double perovskite MgPb2TeO6 (space group Fm-3m, #225) (-0.75% equibiaxial strain in (001)) was studied in DFT (PBEsol) (remark: doubtful), where its hole mass (harmonic mean over directions) equals 0.633 m_e.
Sr2HfTiO6 (space group P4/mmm) (+1.5% biaxial strain in the (110) plane) was studied in DFT (PBE), where its hole mass (harmonic mean over directions) equals 1.317 m_e, its energy relative to the unstrained cell equals 6.599 meV/atom and its mean in-plane stress, positive in tension equals 5.141 GPa.
tetragonal PbTiO3 (space group P4mm) (+1.6% biaxial strain in the (110) plane, other dimensions held) was studied in DFT-LDA, where its hole mass (harmonic mean over directions) equals 0.467 m_e, its energy relative to the unstrained cell equals 5.085 meV/atom and its mean in-plane stress, positive in tension equals 4.048 GPa.
GaAl2BN4 (space group Pmm2, #25) (at a pressure of 2 GPa) was studied in optB88-vdW, where its hole mass (harmonic mean over directions) equals 1.496 m_e.
Within GLLB-SC, WS2 (space group P6_3/mmc, #194) (uniaxially strained by +1.5% along [1-100], zero transverse strain) is found to have a hole mass (harmonic mean over directions) of 0.632 m_e. In the lab, WS2 (single-layer 2H, P63/mmc) shows a hole mass of 0.45 m_e (monolayer, doped, 85 K, ARPES).
Within MS2, ScGaAl2N4 (space group Cm, #8) is found to have a hole mass (harmonic mean over directions) of 1.907 m_e.
Within DFT (PBE), Ga6AlInP8 (space group Pm) (+1.6% uniaxial strain along [010], other dimensions held) is found to have a hole mass (harmonic mean over directions) of 0.249 m_e, an energy relative to the unstrained cell of 2.355 meV/atom and a uniaxial stress, positive in tension of 2.234 GPa.
Within DFT (PBE), Al2Ga2P3As (space group Pm, #6) (at a pressure of 1.5 GPa) is found to have a hole mass (harmonic mean over directions) of 0.296 m_e.